First-principles data

| Crystal | Symmetry | Case | Functional | Remark | Result | measured |
|---|---|---|---|---|---|---|
| ZrSnC<sub>2</sub> | P3m1 | - | GLLB-SC | doubtful | directional harmonic mean hole mass ⟨1/m<sub>h</sub>*⟩⁻¹ 0.872 m₀ | - |
| GeSnO<sub>4</sub> | Cc | - | DFT (PBEsol) | - | formation energy from the elements -1.48 eV/atom | - |
| In<sub>3</sub>Al<sub>3</sub>N<sub>5</sub>As | P3m1 | - | PET-OMAD-S (machine-learned potential) | - | average volume per atom 14.6 Å³/atom | - |
| Mo<sub>4</sub>Ru<sub>3</sub>Al | P4/mmm | - | DFT (PBEsol) | - | elastic constant C<sub>33</sub> 340.3 GPa; elastic constant C<sub>44</sub> 160.2 GPa; Voigt-Reuss-Hill Poisson ratio ν<sub>VRH</sub> 0.291; longitudinal sound velocity v<sub>l</sub> (polycrystalline) 6.420 km/s; polycrystalline shear wave velocity 3.482 km/s; Θ<sub>D</sub> (elastic) 474.6 K | - |
| Heusler TiCo<sub>2</sub>Sn | - | - | PBEsol+SOC | - | total magnetic moment per atom 0.50 μB/atom | saturation moment per atom 0.49 μB (full Heusler) |
| Hg<sub>3</sub>Te<sub>2</sub>Cl<sub>2</sub> | I2<sub>1</sub>3 | - | PBE0-1/3+SOC | - | calculated min. direct gap 3.981 eV | smallest direct gap 2.82 eV (295 K, absorption edge) |
| ZnGa<sub>2</sub>STe<sub>3</sub> | P1 | - | mBJ | doubtful | directional harmonic mean hole mass ⟨1/m<sub>h</sub>*⟩⁻¹ 0.383 m₀ | - |
| Sr<sub>2</sub>Ag | Pnnm | at 1 GPa | r2SCAN+SOC | - | average DOS within approximately ±0.2 eV of the Fermi level 0.685 states/eV per atom | - |
| InGa<sub>3</sub>N<sub>3</sub>As | Cm | ε<sub>biax</sub> = +1% in the (010) plane | DFT (r2SCAN) | - | average DOS within approximately ±0.2 eV of the Fermi level 0.057 states/eV per atom; elastic strain energy 2.515 meV/atom; average in-plane stress (tensile positive) 2.622 GPa | - |
| L10 NiFe | P4/mmm | - | DFT (PBEsol) | - | average DOS within approximately ±0.2 eV of the Fermi level 0.631 states/eV per atom; spin polarization near the Fermi level -31.60 %; highest spin moment of any atom 2.598 μB | NiFe (alloy, Fm-3m): ordered moment 2.6 μB (for Fe, neutron diffuse scattering) |
| Ag<sub>3</sub>H<sub>2</sub>F | Immm | at 1.5 GPa | DFT (r2SCAN) | - | average DOS within approximately ±0.2 eV of the Fermi level 0.070 states/eV per atom | - |
| Sc2Ti2BiSb | I4mm | - | r2SCAN+rVV10 | - | average DOS within approximately ±0.2 eV of the Fermi level 1.077 states/eV per atom | - |
| Ag8SF6 | R-3 | +1.5% biaxial strain in the (10-10) plane | DFT (r2SCAN) | - | elastic strain energy 0.696 meV/atom; average in-plane stress (tensile positive) 0.472 GPa | - |
| Ca<sub>2</sub>BiSbO<sub>6</sub> | R-3 | - | DFT (PBEsol) | - | elastic constant C<sub>44</sub> 58.39 GPa; Voigt-Reuss-Hill Poisson ratio ν<sub>VRH</sub> 0.294; longitudinal sound velocity v<sub>l</sub> (polycrystalline) 5.854 km/s; polycrystalline shear wave velocity 3.162 km/s; Θ<sub>D</sub> (elastic) 435.5 K | - |
| ZrSnS<sub>2</sub>Se<sub>2</sub> | Pm | - | DFT (r2SCAN) | doubtful: it includes the strain energy of another functional's geometry | formation energy from the elements -1.01 eV/atom | - |
| Sn<sub>2</sub>Ge<sub>2</sub>RuP<sub>4</sub> | P1 | - | hybrid DFT (HSE06) | - | average volume per atom 19.9 Å³/atom | - |